First-principles data

| compound | space group | case | functional | remark | result | measured |
|---|---|---|---|---|---|---|
| CdPt | P-6m2 | - | PBE+SOC | - | DOS within ~0.2 eV of E<sub>F</sub> 0.551 states/eV per atom; ⟨v<sub>F</sub>⟩ 6.556 10⁵ m/s | - |
| AlB2-type B<sub>2</sub>Y | - | +1.5% biaxial strain parallel to (10-10) | DFT (PBEsol) | - | DOS within ~0.2 eV of E<sub>F</sub> 0.339 states/eV per atom; ⟨v<sub>F</sub>⟩ 5.973 10⁵ m/s; directionally averaged bare plasma frequency 5.237 eV; direction-averaged ρλ 11.30 10⁻¹⁶ Ω m²; elastic strain energy 6.962 meV per atom; direction-averaged in-plane stress σ<sub>ip</sub> (positive for tension) 6.029 GPa | - |
| NiSe | P6<sub>3</sub>/mmc | at the lattice parameters of NiS | DFT (PBEsol) | - | DOS within ~0.2 eV of E<sub>F</sub> 0.502 states/eV per atom; G<sub>H</sub> 41.36 GPa; polycrystalline Young's modulus (Hill) 117.8 GPa; C<sub>11</sub> 318.9 GPa; C<sub>12</sub> 264.4 GPa; C<sub>13</sub> 222.6 GPa | - |
| MoPt | Pmma | - | vdW-DF | doubtful: the average over energy may be far from the value at the Fermi level itself, and can even change the other way | DOS within ~0.2 eV of E<sub>F</sub> 0.800 states/eV per atom | - |
| AlCNb | P4/nmm | - | revPBE | - | DOS within ~0.2 eV of E<sub>F</sub> 0.451 states/eV per atom | - |
| hcp Hf | - | +2% biaxial strain parallel to (0001) | DFT (PBE) | - | DOS within ~0.2 eV of E<sub>F</sub> 0.753 states/eV per atom; ⟨v<sub>F</sub>⟩ 4.168 10⁵ m/s; elastic strain energy 11.28 meV per atom; direction-averaged in-plane stress σ<sub>ip</sub> (positive for tension) 3.894 GPa | - |
| B1 SbSc | - | - | DFT (PBEsol) | - | DOS within ~0.2 eV of E<sub>F</sub> 0.183 states/eV per atom; ⟨v<sub>F</sub>⟩ 6.912 10⁵ m/s; directionally averaged bare plasma frequency 3.076 eV; direction-averaged ρλ 36.56 10⁻¹⁶ Ω m² | - |
| CdO | Fm-3m | - | DFT (PBEsol) | - | DOS within ~0.2 eV of E<sub>F</sub> 0.046 states/eV per atom; G<sub>H</sub> 49.11 GPa; polycrystalline Young's modulus (Hill) 132.5 GPa; C<sub>11</sub> 218.2 GPa; C<sub>12</sub> 110.4 GPa; C<sub>44</sub> 46.14 GPa | - |
| TaHfC2 | P4/mmm | - | r2SCAN meta-GGA | - | DOS within ~0.2 eV of E<sub>F</sub> 0.251 states/eV per atom; ⟨v<sub>F</sub>⟩ 8.505 10⁵ m/s; G<sub>H</sub> 214.3 GPa; polycrystalline Young's modulus (Hill) 516.6 GPa; C<sub>11</sub> 563.0 GPa; C<sub>12</sub> 174.0 GPa | TaHfC2 (alloy, Fm-3m): Young's modulus 559.3 GPa |
| NiAl | P-6m2 | - | r2SCAN meta-GGA | - | DOS within ~0.2 eV of E<sub>F</sub> 0.355 states/eV per atom; ⟨v<sub>F</sub>⟩ 6.541 10⁵ m/s | - |
| CNbV | P3m1 | - | AM05 | - | DOS within ~0.2 eV of E<sub>F</sub> 0.580 states/eV per atom; ⟨v<sub>F</sub>⟩ 2.349 10⁵ m/s | - |
| NWZr | P3m1 | at the lattice parameters of TiWN | DFT (PBEsol) | - | DOS within ~0.2 eV of E<sub>F</sub> 0.307 states/eV per atom; ⟨v<sub>F</sub>⟩ 6.783 10⁵ m/s; directionally averaged bare plasma frequency 5.798 eV; basal-plane Drude plasma energy ħω_p 5.439 eV; unscreened plasma frequency along c 6.455 eV; direction-averaged ρλ 10.75 10⁻¹⁶ Ω m² | - |
| rutile O<sub>2</sub>Ru | - | - | DFT (PBE) | - | DOS within ~0.2 eV of E<sub>F</sub> 0.558 states/eV per atom | - |
| anti-rutile NTi<sub>2</sub> | - | +3.6% biaxial strain in (001), no Poisson relaxation | DFT-LDA | - | DOS within ~0.2 eV of E<sub>F</sub> 0.500 states/eV per atom; elastic strain energy 48.73 meV per atom; direction-averaged in-plane stress σ<sub>ip</sub> (positive for tension) 16.61 GPa | - |
| Ni<sub>2</sub>Ta | I4/mmm | - | DFT (PBE) | - | DOS within ~0.2 eV of E<sub>F</sub> 0.436 states/eV per atom; ⟨v<sub>F</sub>⟩ 4.193 10⁵ m/s | - |
| WMoCuAl5 | P4/mmm | - | revPBE | - | DOS within ~0.2 eV of E<sub>F</sub> 0.112 states/eV per atom | - |
| AlNbC2 | R-3m | - | DFT (PBEsol) | - | DOS within ~0.2 eV of E<sub>F</sub> 0.187 states/eV per atom; ⟨v<sub>F</sub>⟩ 6.794 10⁵ m/s; G<sub>H</sub> 139.3 GPa; polycrystalline Young's modulus (Hill) 353.0 GPa; C<sub>11</sub> 518.7 GPa; C<sub>12</sub> 132.1 GPa | - |
| Pd | - | uniaxial strain ε = -1.2% along [001] | DFT-LDA | - | DOS within ~0.2 eV of E<sub>F</sub> 2.120 states/eV per atom; ⟨v<sub>F</sub>⟩ 3.014 10⁵ m/s; directionally averaged bare plasma frequency 7.504 eV; basal-plane Drude plasma energy ħω_p 7.525 eV; unscreened plasma frequency along c 7.462 eV; direction-averaged ρλ 4.014 10⁻¹⁶ Ω m² | unstrained Pd (Fm-3m): plasma energy 5.46 eV (Drude fit by eye to infrared optical constants), plasma energy 5.67 eV (from infrared Drude fit, optical), plasma energy 6.5 eV (crystalline, Drude fit) |
| Mo | - | uniaxial strain ε = +1% along [111] | revPBE | - | DOS within ~0.2 eV of E<sub>F</sub> 0.631 states/eV per atom; ⟨v<sub>F</sub>⟩ 7.771 10⁵ m/s; directionally averaged bare plasma frequency 8.385 eV; basal-plane Drude plasma energy ħω_p 8.370 eV; unscreened plasma frequency along c 8.414 eV; direction-averaged ρλ 6.225 10⁻¹⁶ Ω m² | Mo (Im-3m): product of resistivity and mean free path 6.2 10⁻¹⁶ Ω m² (film, 295 K, by Fuchs' model, Fuchs-Sondheimer fit of resistivity against thickness); unstrained Mo (Im-3m): plasma energy 7.46 eV (Drude fit by eye to infrared optical constants), plasma energy 7.5 eV |
| AlCu | P2<sub>1</sub>3 | - | DFT-LDA | doubtful | DOS within ~0.2 eV of E<sub>F</sub> 0.213 states/eV per atom | - |
| IrAl2 | P4/mmm | - | DFT (PBE) | - | DOS within ~0.2 eV of E<sub>F</sub> 0.319 states/eV per atom; ⟨v<sub>F</sub>⟩ 8.540 10⁵ m/s | - |
| CaSb<sub>2</sub>Sn<sub>2</sub> | P-3m1 | - | r2SCAN meta-GGA | - | DOS within ~0.2 eV of E<sub>F</sub> 0.544 states/eV per atom; directionally averaged bare plasma frequency 3.294 eV; basal-plane Drude plasma energy ħω_p 3.754 eV; unscreened plasma frequency along c 2.088 eV; direction-averaged ρλ 23.21 10⁻¹⁶ Ω m²; ρ<sub>0λ</sub> within the basal plane 18.13 10⁻¹⁶ Ω m² | - |
| CrB-type BNb | - | - | DFT (PBE) | - | DOS within ~0.2 eV of E<sub>F</sub> 0.233 states/eV per atom; ⟨v<sub>F</sub>⟩ 5.972 10⁵ m/s; directionally averaged bare plasma frequency 4.893 eV; direction-averaged ρλ 13.95 10⁻¹⁶ Ω m² | - |
| hcp Y | - | - | r²SCAN+rVV10 | - | DOS within ~0.2 eV of E<sub>F</sub> 1.854 states/eV per atom; ⟨v<sub>F</sub>⟩ 2.865 10⁵ m/s | - |
| AlCTi<sub>3</sub> | Pm-3m | -0.75% biaxial strain parallel to (001) | DFT-LDA | - | DOS within ~0.2 eV of E<sub>F</sub> 0.595 states/eV per atom | - |
| ScZr<sub>3</sub> | Pm-3m | - | DFT (PBE) | - | DOS within ~0.2 eV of E<sub>F</sub> 1.417 states/eV per atom; ⟨v<sub>F</sub>⟩ 3.647 10⁵ m/s | - |
| CN<sub>3</sub>Zr<sub>4</sub> | Pm-3m | - | DFT (PBEsol) | - | DOS within ~0.2 eV of E<sub>F</sub> 0.290 states/eV per atom; G<sub>H</sub> 175.5 GPa; polycrystalline Young's modulus (Hill) 430.3 GPa; C<sub>11</sub> 574.3 GPa; C<sub>12</sub> 105.8 GPa; C<sub>44</sub> 144.4 GPa | - |
| AlAsInP<sub>3</sub> | P3m1 | - | DFT (PBEsol) | doubtful | DOS within ~0.2 eV of E<sub>F</sub> 0.170 states/eV per atom | - |
| HfNi2Ga | Fm-3m | - | r²SCAN+rVV10 | - | DOS within ~0.2 eV of E<sub>F</sub> 0.663 states/eV per atom; ⟨v<sub>F</sub>⟩ 3.731 10⁵ m/s | - |
| AuCu3-type ScIn3 | Pm-3m | - | DFT (PBE) | - | DOS within ~0.2 eV of E<sub>F</sub> 0.498 states/eV per atom | - |
| CuIr | P4/mmm | - | r2SCAN meta-GGA | - | DOS within ~0.2 eV of E<sub>F</sub> 1.453 states/eV per atom; ⟨v<sub>F</sub>⟩ 3.559 10⁵ m/s | - |
| C15 Au<sub>2</sub>Bi | - | under 4 GPa | DFT-LDA | - | DOS within ~0.2 eV of E<sub>F</sub> 0.221 states/eV per atom | - |